Calculated properties

We ran GLLB-SC on orthorhombic Ta2Se5 (Pmmn, #59) (-1% biaxial strain parallel to (001)) (remark: doubtful) and found that its hole mass (harmonic mean over directions) is 0.698 m_e.
When trigonal Ca3Cu2Cd2P4 (P-3m1, #164) is calculated with DFT-PBEsol (remark: doubtful: the gap is so narrow that the bands may be inverted), the hole mass (harmonic mean over directions) is 0.160 m_e.
We ran rev-vdW-DF2 on gamma-indium(II) selenide (R3m, #160) (uniaxially strained by -1% along [1-100]) (remark: doubtful: the gap is so narrow that the bands may be inverted) and found that its hole mass (harmonic mean over directions) is 0.074 m_e. Experiment gives unstrained InSe (gamma-rhombohedral, R3m) a hole mass of 0.17 m_e (along c, quoted measured value from earlier work).
When zircon-type LuVO4 (I41/amd) (+0.5% uniaxial strain along [110]) is calculated with DFT-PBEsol (remark: doubtful), the hole mass (harmonic mean over directions) is 6.768 m_e.